Calculations on the NaV₃N₄ (01-11) surface (P-3m1, No. 164) with r²SCAN yield a work function of 3.28 eV.

Calculations on FeAsO4 (P3121) (element: Li) with r2SCAN+U yield a mean binding energy of Li in the voids of 3.20 eV, a mean voltage on filling with Li of 3.20 V, a swelling on filling with Li of -2.9 %, a Li atoms taken up per formula unit of 1 and an energy above rivals once filled with Li of 38 meV per atom.

With r²SCAN, we obtain for orthorhombic lithium selenogallate a volume of 23.4 Å³/atom. Experimentally, it has a volume of 22.98 Å³/atom (diffraction).

With HSE06+D3, we obtain for K₇AsS₂ (Imma, No. 74) a calculated least direct gap of 1.01 eV, a calculated band gap with spin-orbit coupling of 0.98 eV, a density of 2.12 g/cm³ and an energy above competing phases of 78 meV/atom.